Calculated properties

BaCa3Al8 (space group P3m1) by HISS+SOC => mean density of states in a window of roughly ±0.4 eV centred on E_F 0.370 states/eV per atom
Cu3N (space group Pm-3m), +1.5% biaxial strain in the (001) plane by PBEsol+U (remark: without LO-TO splitting) => ω_max(Γ) 706 cm-1 [experimental value: Cu3N (cubic anti-ReO3, Pm-3m): highest zone-centre phonon 629.1 cm⁻¹ (film, FTIR reflectivity and transmissivity)]
Ag₂BiAsO₆ (space group C2), ε = +2.4% along [100], all other strain components zero by GGA-PBEsol => strain energy E_s 4.930 meV per atom, uniaxial tensile stress (negative in compression) 4.738 GPa
LaMnFeGe₂ (space group I-4m2), cell parameters taken from LaMnFeSi₂ by GGA-PBEsol => frequency of the lowest Γ-point optical mode (negative values denote imaginary frequencies) 119.0 cm-1
L10 CoPt (space group P4/mmm), -2% uniaxial strain along [001] by LDA+SOC => calculated energy band gap 0.00 eV [experimental value: unstrained CoPt (phase not stated): band gap 0 eV (metallic, no gap)]
YBiO₄ (space group I4₁/amd) by MACE-MPA-0 (machine-learned potential) => volume 16.2 Å^3/atom
InGaCdO₄ (space group Imma) by r²SCAN => volume 12.6 Å^3/atom
MoCo (space group P4/mmm), +2% equibiaxial strain in (001) by DFT-LDA => frequency of the lowest Γ-point optical mode (negative values denote imaginary frequencies) 176.9 cm-1